Calculated properties

orthorhombic ordered TiGa0.5Al0.5 (Pmmm, #47), neutral vacancy on the Ga sublattice (V_Ga), 32-atom simulation cell
functional: PW91
average DOS within approximately ±0.4 eV of the Fermi level: 0.869 states/eV per atom

NiPt (R-3m), Pd substituting for Pt, 1 in 16
functional: LDA
average DOS within approximately ±0.4 eV of the Fermi level: 1.455 states/eV per atom
spin polarization ratio near the Fermi energy: -43.66 %
M_tot per cell: 15 Bohr magnetons
largest local magnetic moment (spin contribution): 0.724 Bohr magnetons

Cu2Sb-type AlMnGe
functional: revTPSS
average DOS within approximately ±0.4 eV of the Fermi level: 0.426 states/eV per atom
spin polarization ratio near the Fermi energy: -8.80 %
largest local magnetic moment (spin contribution): 2.022 Bohr magnetons
measured: ordered moment = 1.4 μB (powder, for Mn, neutron diffraction)

cubic Ru2TaTi (Fm-3m, #225), neutral interstitial H atom (H_i), 32-atom simulation cell
functional: r²SCAN
remark: doubtful
average DOS within approximately ±0.4 eV of the Fermi level: 0.642 states/eV per atom

NiAl (Cmmm), Pd substituting for Ni, under -2% of biaxial strain in the (110) plane, 6.25% Pd
functional: GGA-PBE
average DOS within approximately ±0.4 eV of the Fermi level: 0.421 states/eV per atom

tetragonal TaWTiC3 (I4mm, #107), Nb-for-Ta substitution (Nb_Ta), 1 of 5 replaced
functional: GGA-PBE
average DOS within approximately ±0.4 eV of the Fermi level: 0.334 states/eV per atom

hexagonal W3TaS8 (P-6m2, #187), Sb-for-S substitution (Sb_S) (site 1 of 4), dopant: Sb, 12.5%
functional: GGA-PBEsol
average DOS within approximately ±0.4 eV of the Fermi level: 0.297 states/eV per atom

B2 AlRh (Pm-3m), neutral Al-on-Rh antisite, 32-atom cell
functional: GGA-PBEsol
remark: doubtful
average DOS within approximately ±0.4 eV of the Fermi level: 0.337 states/eV per atom

orthorhombic SnInMg2 (Cmmm, #65), Pb-for-Mg substitution (Pb_Mg), dopant: Pb, 25%
functional: r²SCAN+SOC
remark: doubtful: the k-mesh, or the interpolation on it, may be too coarse
average DOS within approximately ±0.4 eV of the Fermi level: 0.395 states/eV per atom

AgAl3 (P4/mmm), under -1% of biaxial strain in the (001) plane
functional: RPBE
average DOS within approximately ±0.4 eV of the Fermi level: 0.317 states/eV per atom

Au
functional: WC
average DOS within approximately ±0.4 eV of the Fermi level: 0.284 states/eV per atom

CoCu3Al2 (R-3m)
functional: GGA-PBEsol
average DOS within approximately ±0.4 eV of the Fermi level: 0.750 states/eV per atom
spin polarization ratio near the Fermi energy: -28.97 %
largest local magnetic moment (spin contribution): 0.793 Bohr magnetons

InGaNAs (P3m1)
functional: LAK
average DOS within approximately ±0.4 eV of the Fermi level: 0.084 states/eV per atom

Zr2Ge2PCl (P4mm), N substituting for P, 1 in 4
functional: AM05
remark: doubtful
average DOS within approximately ±0.4 eV of the Fermi level: 0.243 states/eV per atom

trigonal PtZrS2Se2 (P3m1, #156), Ta-for-Zr substitution (Ta_Zr), 1 of 4 replaced
functional: rev-vdW-DF2
average DOS within approximately ±0.4 eV of the Fermi level: 0.215 states/eV per atom

triclinic NbTa2CN2 (P1, #1), neutral vacancy on the Nb sublattice (V_Nb), 36-atom simulation cell
functional: GGA-PBE
average DOS within approximately ±0.4 eV of the Fermi level: 0.325 states/eV per atom

tetragonal VTi2N3 (I4/mmm, #139), Fe-for-vanadium substitution (Fe_V), 1 of 5 replaced
functional: BLYP
average DOS within approximately ±0.4 eV of the Fermi level: 0.522 states/eV per atom
spin polarization ratio near the Fermi energy: 1.01 %
M_tot per cell: 5.954 Bohr magnetons
largest local magnetic moment (spin contribution): 2.917 Bohr magnetons

hexagonal WVN2 (P-6m2, #187)
functional: LDA
average DOS within approximately ±0.4 eV of the Fermi level: 0.344 states/eV per atom

hexagonal WTaSe4 (P-6m2, #187), Sb-for-Se substitution (Sb_Se) (next to 3 W), 1-in-16 doping, with +0.5% equibiaxial strain parallel to (0001)
functional: GGA-PBE
remark: doubtful
average DOS within approximately ±0.4 eV of the Fermi level: 0.454 states/eV per atom

Si2CGe (P3m1)
functional: PW91
average DOS within approximately ±0.4 eV of the Fermi level: 0.202 states/eV per atom

Co3Ni2Si10 (P-1)
functional: GGA-PBE
average DOS within approximately ±0.4 eV of the Fermi level: 0.224 states/eV per atom

rhombohedral TaTiCN (R3m, #160), P-for-C substitution (P_C), 1 of 7 replaced
functional: r²SCAN
average DOS within approximately ±0.4 eV of the Fermi level: 0.349 states/eV per atom

MoReWS3Se3, isolated sheet
functional: GGA-PBE
remark: doubtful
average DOS within approximately ±0.4 eV of the Fermi level: 0.351 states/eV per atom

monoclinic CuBr2 (C2/m, #12), -0.8% biaxial strain in the (001) plane
functional: GFN1-xTB (tight binding)
average DOS within approximately ±0.4 eV of the Fermi level: 0.880 states/eV per atom

tetragonal ScTh (P4/mmm, #123)
functional: LDA
remark: doubtful
average DOS within approximately ±0.4 eV of the Fermi level: 1.282 states/eV per atom

cubic Al7Pt3 (Im-3m, #229), Ge-for-Al substitution (Ge_Al) (4-fold site), dopant: Ge, 7.14%
functional: LDA+SOC
remark: doubtful
average DOS within approximately ±0.4 eV of the Fermi level: 0.242 states/eV per atom

GaAl7 (Cmmm)
functional: LDA
average DOS within approximately ±0.4 eV of the Fermi level: 0.393 states/eV per atom

CrB-type CaSi (Cmcm), Ga substituting for Si, 6.25% Ga
functional: GGA-PBE
average DOS within approximately ±0.4 eV of the Fermi level: 0.403 states/eV per atom

triclinic ordered Sn0.375Si0.625 (P1, #1)
functional: r²SCAN
average DOS within approximately ±0.4 eV of the Fermi level: 0.131 states/eV per atom

trigonal TiCdAg2O4 (P-3m1, #164), Ta-for-Ti substitution (Ta_Ti), 1 of 4 replaced
functional: GGA-PBEsol
remark: doubtful
average DOS within approximately ±0.4 eV of the Fermi level: 0.700 states/eV per atom

β-Co, substitutional Zn (Zn_Co), 1 of 27 replaced
functional: GGA-PBEsol
average DOS within approximately ±0.4 eV of the Fermi level: 1.094 states/eV per atom
spin polarization ratio near the Fermi energy: -60.71 %
M_tot per cell: 41.4 Bohr magnetons
largest local magnetic moment (spin contribution): 1.637 Bohr magnetons

orthorhombic MoB4 (Immm, #71)
functional: GGA-PBE
average DOS within approximately ±0.4 eV of the Fermi level: 0.096 states/eV per atom